Formula & Symmetry & System & experimental value & Method & Remark & Highest Γ-point phonon frequency [cm-1] \\
\hline
tetragonal GeSi & I-4m2, no. 119 & uniaxial strain ∥ [110]: +1% & Si0.5Ge0.5 (diamond-type random alloy, Fd-3m): highest zone-centre phonon = 490 cm⁻¹ (film, 300 K, Raman scattering) & PBEsol & without LO-TO splitting & 469 \\
rock-salt CoH & - & - & - & PBE & without LO-TO splitting & 680 \\